Within CHGNet 0.3.0 (machine-learned potential), Cu2As2O7 (C2/m) is found to have a volume per atom of 13.2 Å³/atom. Experiment gives Cu2As2O7 (C2/c) a volume of 12.40 Å³/atom (293 K, diffraction).

Cd4S2SeTe (Cm) (-3% biaxial strain in the (001) plane, other dimensions held) was studied in r2SCAN, where its directionally averaged hole effective mass (harmonic mean) equals 0.343 m_e and its average in-plane normal stress (+ tensile, − compressive) equals -3.874 GPa.

Within optB88-vdW, Mg5CdTe6 (C2) is found to have an average electron effective mass of 0.40 m_e.

Within LDA, a 2D form of In2SnSe2Te2 is found to have a computed VBM–CBM gap of 0.00 eV.

GeSi13 (Cm) was studied in Tersoff (force field), where its K_0 equals 96 GPa.

Within PBEsol, a 2D form of MoNbS4 is found to have an electron work function of 6.07 eV.

Within PBE, NiFe7 (Im-3m) (+3% uniaxial strain along [110]) is found to have a total magnetic moment per atom of 2.29 μB per atom.

Within PBEsol, Hf3ZrCN3 (R3m) (+0.5% uniaxial strain along [0001]) is found to have an electronic density of states near the Fermi level (within about 0.2 eV) of 0.291 states/eV per atom.